Calculated properties

CdBe4SSe4 [R3m, No. 160] by r2SCAN -> V/N 19 Å³/atom
Na4In4Po3Te [Cm] by r2SCAN -> V/N 33 Å³/atom
Na2MnSiSe4 [P-4, No. 81], +1% biaxial strain in the (100) plane by MACE-MPA-0+D3(BJ) (machine-learned potential) (remark: doubtful: the cells may differ in a second way, such as a distortion that only some of them made, so their differences needn't come from the stated change) -> V/N 24 Å³/atom
TaSiGe [P3_112, No. 151], -0.8% uniaxial strain along [0001] by HSE03 -> V/N 15 Å³/atom
cubic Pb2ScNbO6 [Fm-3m] by LDA -> V/N 13 Å³/atom
Pt5Ni3 [I-4m2, No. 119] by MACE-MPA-0 (machine-learned potential) -> V/N 14 Å³/atom
SrNiPdGeSi [Pma2, No. 28] by MACE-MPA-0 (machine-learned potential) -> V/N 18 Å³/atom
LiZnGe [P6_3/mmc, No. 194] by PET-OMAD-S (machine-learned potential) -> V/N 16 Å³/atom; vs observed: LiZnGe (P-6m2): volume = 16.49 Å³/atom (diffraction)
rutile VO2 by r2SCAN+D3(BJ) -> V/N 10 Å³/atom; vs observed: volume = 9.77 Å³/atom (diffraction)
ScAl2 [P6/mmm, No. 191] by TM -> V/N 18 Å³/atom
CoMn3 [P4/nmm, No. 129] by LDA -> V/N 10 Å³/atom
K2NiF4-type Sr2TiO4, +0.5% biaxial strain in the (001) plane by PBEsol -> V/N 14 Å³/atom; vs observed: unstrained Sr2TiO4 (I4/mmm): volume = 13.58 Å³/atom (diffraction)
Na3Ag3As2 [R-3m, No. 166], +2.4% uniaxial strain along [1-100] by HSE06 -> V/N 24 Å³/atom
IrCu5 [P4/mmm, No. 123] by PBEsol -> V/N 12 Å³/atom
rhombohedral KNbO3 by PET-OMAD-S (machine-learned potential) -> V/N 13 Å³/atom; vs observed: KNbO3 (P4mm): volume = 12.98 Å³/atom (diffraction)
MgCdHg2Se4 [Fmm2, No. 42] by r2SCAN -> V/N 29 Å³/atom
VIr2NbO8 [Cmm2] by PET-OMat-S (machine-learned potential) -> V/N 11 Å³/atom
Sn4SSe3 [C2/m, No. 12], -1.6% uniaxial strain along [001] by SCAN -> V/N 26 Å³/atom
WAlO4 [C2/m, No. 12] by r2SCAN -> V/N 10 Å³/atom; vs observed: volume = 9.78 Å³/atom (diffraction)
Zr5Si4 [R-3m, No. 166] by SG4 -> V/N 20 Å³/atom
C [R-3m, No. 166] by GFN1-xTB (tight binding) -> V/N 9 Å³/atom; vs observed: C (Fd-3m): volume = 5.67 Å³/atom (313 K, diffraction)
CrRh4 [I4/m, No. 87] by MACE-MPA-0 (machine-learned potential) -> V/N 14 Å³/atom
In2GaAlS4 [I-4, No. 82] by HSE06 -> V/N 25 Å³/atom
C18H10F2N2O4 [P-1, No. 2], at 2 GPa by r2SCAN+D3(BJ) -> V/N 9 Å³/atom; vs observed: C18H10F2N2O4 (P-1) at ambient pressure: volume = 10.92 Å³/atom (293 K, diffraction)
Ti5Ta [P-62m], -2.4% uniaxial strain along [0001] by PBEsol -> V/N 17 Å³/atom
hcp Rb [P6_3/mmc, No. 194] by r2SCAN+rVV10 -> V/N 93 Å³/atom; vs observed: Rb (Im-3m): volume = 88.14 Å³/atom (77 K, diffraction)
CoCuAl6 [P-6m2, No. 187] by r2SCAN -> V/N 14 Å³/atom
AgCuPS4 [I-4, No. 82], -0.75% biaxial strain in the (001) plane by MACE-MPA-0 (machine-learned potential) -> V/N 22 Å³/atom
C6H5NO2 [P-1, No. 2], at 1 GPa by HSE06+D3 (remark: doubtful: two programs disagree under rVV10) -> V/N 9 Å³/atom; vs observed: C6H5NO2 (P-1) at ambient pressure: volume = 9.83 Å³/atom (293 K, diffraction)
Zr2CrMnFe2 [Cmcm, No. 63] by r2SCAN (remark: doubtful) -> V/N 15 Å³/atom
TiMo2S6 [P-31m, No. 162] by rev-vdW-DF2 -> V/N 18 Å³/atom
BaIn3 [Pm-3m, No. 221] by PBEsol -> V/N 30 Å³/atom